Calculated properties

crystal, space group, system, theory, remark, result, observed
Ba2TiSnO6, P4/mmm, +2% uniaxial strain along [100], PET-OMAD-S+D3(BJ) (machine-learned potential), -, volume 13.2 Å³/atom, -
TaSi4CGe4, "Cm, #8", -, PBEsol, doubtful, density of states within about 0.2 eV of the Fermi level 0.394 states/eV per atom, -
TiSi2C3, "I-4m2, #119", -, r2SCAN, -, hole mass (harmonic mean over directions) 0.701 m_e; shear modulus (Hill average) 96.10 GPa; Young's modulus (Hill average) 248.9 GPa; elastic constant C11 424.0 GPa; elastic constant C12 44.64 GPa, -
SrCO3, Pnma, -, PBE, -, volume 14.9 Å³/atom, volume = 12.76 Å³/atom (diffraction)
2H-copper gallium oxide, "P63/mmc, #194", "+1% biaxial strain in (11-20), no Poisson relaxation", LDA, doubtful, hole mass (harmonic mean over directions) 2.995 m_e, -
Hf2CN, R-3m, -1% biaxial strain in the (0001) plane, PBE, -, density of states within about 0.2 eV of the Fermi level 0.215 states/eV per atom; mean Fermi velocity 9.218 10⁵ m/s, -
hcp Li, P63/mmc, -, PW91, -, density of states within about 0.2 eV of the Fermi level 0.491 states/eV per atom; mean Fermi velocity 7.879 10⁵ m/s, -
Ga2AlN2As, "P3m1, #156", -, MACE-MPA-0 (machine-learned potential), -, elastic constant C44 40.05 GPa; Poisson's ratio (Hill average) 0.303; longitudinal speed of sound in a polycrystal 5.470 km/s; transverse speed of sound in a polycrystal 2.909 km/s; elastic Debye temperature 397.2 K, -
CsKSnCl6, "F-43m, #216", -, HSE06@PBE, -, computed band gap 3.85 eV, -
InAlO3, "C2/m, #12", -, PBEsol, -, computed smallest direct gap 1.898 eV, -
CdI2-type hafnium disulfide, -, +2% axial strain along [1-100] at fixed cross-section, MACE-MPA-0+D3(BJ) (machine-learned potential), -, "energy relative to the unstrained cell 4.015 meV/atom; uniaxial stress, positive in tension 2.934 GPa", -
TiTa8AlC6, "P-6m2, #187", under biaxial strain of -1.2% in the (0001) plane, PBEsol, -, "density of states within about 0.4 eV of the Fermi level 0.441 states/eV per atom; spin polarisation near the Fermi level 3.04 %; largest spin moment on one atom 0.266 μB; energy relative to the unstrained cell 6.319 meV/atom; mean in-plane stress, positive in tension -6.706 GPa", -
SrAl2TiO6, "P4/mmm, #123", -, r2SCAN, -, hole mass (harmonic mean over directions) 0.666 m_e, -
In2GaAlN4, Pm, "+2% uniaxial strain along [001], other dimensions held", PBEsol, -, mean distance to the nearest neighbour 1.976 Å; shortest distance from Ga to its first shell of neighbours 1.929 Å; longest distance from Ga to its first shell of neighbours 2.075 Å, -
tin dioxide (SnO2), "I4/m, #87", -0.8% [001] uniaxial strain, vdW-DF-cx, doubtful, hole mass (harmonic mean over directions) 7.672 m_e, -
HgCd7S6Se2, "Cm, #8", -, SevenNet-l3i5+D3(BJ) (machine-learned potential), -, volume 26.2 Å³/atom, -